{"compound": "Sc2SeS", "space_group": "P63/mmc", "method": "DFT (r2SCAN)", "average volume per atom [Å³/atom]": 18.9}
{"compound": "Sc₃Al₂N₅", "space_group": "#166", "method": "DFT-PBEsol", "average volume per atom [Å³/atom]": 10.0}
{"compound": "TiTaV₂Ge₂", "space_group": "#99", "method": "LAK", "average volume per atom [Å³/atom]": 15.6}
{"compound": "Sr2Lu2Cu2Se3S3", "space_group": "Cm", "method": "DFT (r2SCAN)", "average volume per atom [Å³/atom]": 22.4}
{"compound": "GaAl6P4As3", "space_group": "R3m", "system": "-2% biaxial strain in the (11-20) plane", "method": "DFT (r2SCAN)", "average volume per atom [Å³/atom]": 20.9}
{"compound": "Nb₅VIn₂", "space_group": "#139", "method": "r2SCAN-L", "average volume per atom [Å³/atom]": 18.4}
{"compound": "TiNbCuAl₃", "space_group": "#160", "method": "DFT (LDA)", "average volume per atom [Å³/atom]": 14.4}
{"compound": "BaAgZn2", "space_group": "R3m", "method": "hybrid DFT (HSE06)", "average volume per atom [Å³/atom]": 26.7}
{"compound": "B₅N₄Sb", "space_group": "#44", "method": "DFT (r2SCAN)", "average volume per atom [Å³/atom]": 8.1}
{"compound": "Ta3AlC2", "space_group": "P63/mmc", "system": "+1.5% uniaxial strain along [0001]", "method": "DFT (r2SCAN)", "average volume per atom [Å³/atom]": 13.3, "experiment": "unstrained Ta3AlC2 (P63/mmc): volume 13.32 Å³/atom (293 K, diffraction)"}
{"compound": "Y₂PtCu", "space_group": "#225", "method": "DFT (r2SCAN)", "average volume per atom [Å³/atom]": 20.9}
{"compound": "CaFeO2", "space_group": "C2/m", "method": "r2SCAN+rVV10", "average volume per atom [Å³/atom]": 11.7, "experiment": "CaFeO2 (P4/mmm): volume 12.69 Å³/atom (diffraction)"}
{"compound": "ZrTiSe4", "space_group": "P2/m", "system": "-3% uniaxial strain along [010]", "method": "r2SCAN+D3(BJ)", "average volume per atom [Å³/atom]": 23.3, "experiment": "unstrained ZrTiSe4 (P2/m): volume 23.13 Å³/atom (diffraction)"}
{"compound": "TaOs₂In", "space_group": "#225", "method": "OFR2", "average volume per atom [Å³/atom]": 16.0}
{"compound": "In₂Al₃As₃P₂", "space_group": "#44", "system": "at 6 GPa", "method": "CHGNet 0.3.0 (machine-learned potential)", "average volume per atom [Å³/atom]": 22.5}
{"compound": "CsK2Ag3C6", "space_group": "C2/m", "method": "DFT (r2SCAN)", "average volume per atom [Å³/atom]": 26.4}
{"compound": "Ca₆ZrSe₈", "space_group": "#225", "system": "+1.2% biaxial strain in the (111) plane", "method": "PET-OMat-S (machine-learned potential)", "average volume per atom [Å³/atom]": 28.1}
{"compound": "Mo₂GeSi₃", "space_group": "#99", "method": "r2SCAN+SOC", "average volume per atom [Å³/atom]": 13.8}
{"compound": "Mg₂CdHgSe₄", "space_group": "#6", "method": "DFT (r2SCAN)", "average volume per atom [Å³/atom]": 28.9}
{"compound": "CsSiTe3", "space_group": "P-1", "method": "hybrid DFT (HSE06)", "average volume per atom [Å³/atom]": 41.7}
{"compound": "Cu₆ZnAl", "space_group": "#187", "method": "DFT (r2SCAN)", "average volume per atom [Å³/atom]": 12.0}
{"compound": "ScInN₂", "space_group": "#115", "method": "DFT-PBEsol", "average volume per atom [Å³/atom]": 14.8}
{"compound": "Ba₂CdH₆", "space_group": "#164", "method": "revTPSS", "average volume per atom [Å³/atom]": 14.3}
{"compound": "t-lanthanum niobate", "system": "-3% uniaxial strain along [001]", "method": "DFT-PBEsol", "average volume per atom [Å³/atom]": 13.6, "experiment": "unstrained LaNbO4 (C2/c): volume 13.95 Å³/atom (diffraction)"}